Calculated properties

When Ni₄TiSiO₈ [#216] is calculated with GGA-PBE, the net magnetization is 0.57 μB/atom.
When an ordered PbS₀.₅Se₀.₅(11-20) slab [#166] (4.2 Å film) is calculated with GGA-PBE, the E_vac − E_CBM is 3.11 eV.
When Zn3HgTe4 [P-43m] is calculated with Stillinger-Weber (force field), the average volume per atom is 29.6 Å3/atom.
When CuCrS₂ [#160] is calculated with GGA-PBEsol, the largest local magnetic moment (spin contribution) is 2.817 μ_B. As measured, it has an ordered moment of 2.37 μB (for Cr, by neutron diffraction).
When TaMoN₂ [#164] is calculated with PET-MAD-S 1.6 (machine-learned potential), the bulk modulus K is 289 GPa.
When SnPbS₂ [#123] is calculated with PW91, the average volume per atom is 25.9 Å3/atom.
When a Fe₂Co(100) slab [#69] (5.6 Å film) is calculated with SevenNet-0 (machine-learned potential), the surface energy per unit area is 2.08 J/m².
When an ordered KCl₀.₅Br₀.₅(11-20) slab [#166] (9.2 Å film) is calculated with GGA-PBE, the mean nearest-neighbour distance is 3.122 Å, the distance between the top and bottom atomic planes of the slab is 7.112 Å and the shortest interatomic contact is 3.073 Å.
We ran AM05 on a (001) film of ZnP2 (about 14 Å thick) and found that its theoretical bandgap is 1.58 eV.
We ran PET-OMat-S (machine-learned potential) on a RuNiAl₃(110) slab [#107] (8.6 Å film) and found that its surface energy per unit area is 1.61 J/m².
We ran GGA-PBE on a Pb_Ga center in GaAlNAs [#160] (1 in 7) and found that its density of states N(E) averaged over approximately EF ± 0.4 eV is 0.230 states/eV per atom.
When Zr [#225] is calculated with GGA-PBE, the average volume per atom is 23.2 Å3/atom. In the lab, Zr (Im-3m) shows a volume of 23.72 Å³/atom (diffraction).